Computed values

Compound; Symmetry; System; Theory; Remark; Result; measured
LaYSc2O6; No. 8; -; LDA; -; volume 12.7 Å³/atom; -
Sb2SeTe2; No. 160; two-dimensional structure, 1 monolayer; PBE+D3(BJ); -; energy of formation -0.07 eV/atom; -
CdSnI4; C2/m; -; PET-OMat-S (machine-learned potential); doubtful: it includes the strain energy of another functional's geometry; energy of formation -0.67 eV/atom; -
LiB2C4; No. 38; -; PET-OMAD-S (machine-learned potential); -; volume 9.5 Å³/atom; -
(110)-oriented PbSnTe2 surface; No. 123; d_slab = 19.4 Å; PW91; -; ionization energy 4.40 eV; -
In2GaP3; No. 156; neutral indium on the phosphorus site (next to 4 In), in-plane biaxial strain of +0.5%, (0001) orientation (pseudocubic {111}), 24-atom simulation cell; PBE; -; calculated gap between filled and empty levels 0.000 eV; -
Heusler Co2FeSi; -; aluminum dopant on a silicon site, 1 in every 8 substituted; PBE; -; "net spin moment of the cell 43.57 μB; largest spin moment on one atom 2.800 μB"; -
SnSSe; No. 186; two-dimensional structure, 1 monolayer; PBE+D3(BJ); -; "mean distance to the nearest neighbour 2.641 Å; height between the outermost atoms 3.085 Å; lattice constant a 3.744 Å"; -
anhydrite (CaSO4); -; (001) facet, d_slab = 3.5 Å; PBEsol; -; electron affinity 1.93 eV; -
Re7B3; No. 186; neutral oxygen interstitial defect, 40-atom cell, Re-rich growth conditions; SevenNet-l3i5 (machine-learned potential); -; defect formation energy 1.89 eV; -
(010)-oriented ordered Ga0.4Al0.6As0.4Sb0.6 surface; No. 8; d_slab = 8.5 Å; PBE; -; electron affinity 3.99 eV; -
NiAl2; -; (001) film, about 12 Å thick ({001} on the underlying tetragonal axes), with Sn for the outermost Al; PBEsol; -; work function 4.65 eV; -
CsCl-type TaW; -; -; PBE; -; density of states within about 0.4 eV of the Fermi level 0.717 states/eV per atom; -
(010)-oriented GeSi2N4 surface; No. 11; d_slab = 7.5 Å; PET-OMat-S+D3(BJ) (machine-learned potential); -; surface energy 2.77 J/m2; -
Ti2WSi6; No. 21; neutral titanium on the tungsten site, 36-atom host supercell; optB88-vdW; -; density of states within about 0.4 eV of the Fermi level 0.309 states/eV per atom; -
Cu2SO4; No. 70; two-dimensional structure, 1 monolayer; r2SCAN+D4; -; calculated band gap 2.41 eV; -
ordered Ge0.75Si0.25O2; No. 5; bismuth dopant on a germanium site (site 2 of 2), 8.33% Bi substitution; vdW-DF2; -; "net spin moment of the cell 1 μB; largest spin moment on one atom 0.261 μB"; -
ScSbGe2Se5; No. 156; -; rVV10; -; volume 25.1 Å³/atom; -
cubic SrF2; Fm-3m; (111) surface, 16.6 Å film; PBE; -; electron affinity 1.25 eV; -
PdZnAl; -; (110)-oriented film, thickness ≈ 8 Å, Ga substituted for the outermost Zn; PBEsol; -; work function 4.49 eV; -
(100)-oriented TiSiO4 surface; No. 65; d_slab = 6.2 Å; rigid-ion Morse (force field); -; surface energy 1.76 J/m2; -
cubic PdSe2; -; neutral selenium on the palladium site, 24-atom host supercell; PBE; -; "mean outward shift of the defect site's first shell of neighbours 0.145 Å; largest shift of a host atom 0.146 Å"; -
(100)-oriented alpha-Nb2C surface; No. 62; d_slab = 5.4 Å; PET-OMAD-S (machine-learned potential); -; surface energy 2.95 J/m2; -
GaAl3N4; P3m1; under +3% of biaxial strain in the (0001) plane; PBE; -; "calculated widest gap near the Fermi level 2.996 eV; calculated gap between filled and empty levels 2.996 eV"; Al0.75Ga0.25N (alloy, wurtzite, P63mc): band gap 5.25 eV (film, 300 K, deep-UV photoluminescence)
ordered Cd0.4Hg0.6Se0.2Te0.8; No. 44; -; MACE-MPA-0 (machine-learned potential); -; volume 35.8 Å³/atom; -
Y4BiSb3; Pm-3m; -; PBE; -; "density 6.370 g/cm³; mean distance to the nearest neighbour 3.118 Å; lattice constant a 6.235 Å; mean distance from Bi to its 6 nearest neighbours 3.118 Å; mean distance from Sb to its 6 nearest neighbours 3.118 Å"; -
(11-20)-oriented Hg3SSeTe surface; No. 156; d_slab = 6.7 Å; PBEsol; doubtful: it includes the strain energy of another functional's geometry; surface energy 0.20 J/m2; -
Cr3Te2Se; P-6m2; -; PBE; -; "density of states within about 0.2 eV of the Fermi level 0.375 states/eV per atom; spin polarisation near the Fermi level 77.93 %; largest spin moment on one atom 4.273 μB"; -
(110)-oriented CdTe surface; -; d_slab = 11.4 Å; rSCAN; doubtful: it includes the strain energy of another functional's geometry; surface energy 0.27 J/m2; -
GeScBiTe4; I-4m2; -; r2SCAN; doubtful: the cell and its end members may not have kept one structure; energy of mixing from GeSc2Te4 and GeBi2Te4 in the I-4m2 structure 18.52 meV/atom; -
CrAu3; No. 221; -; SevenNet-0 (machine-learned potential); -; "shear modulus (Hill average) 3.81 GPa; Young's modulus (Hill average) 11.30 GPa; elastic constant C11 141.1 GPa; elastic constant C12 109.9 GPa; elastic constant C44 0.62 GPa; Poisson's ratio (Hill average) 0.484"; -
PdSbTe; No. 198; -; PBE; -; volume 24.4 Å³/atom; volume 23.27 Å³/atom (diffraction)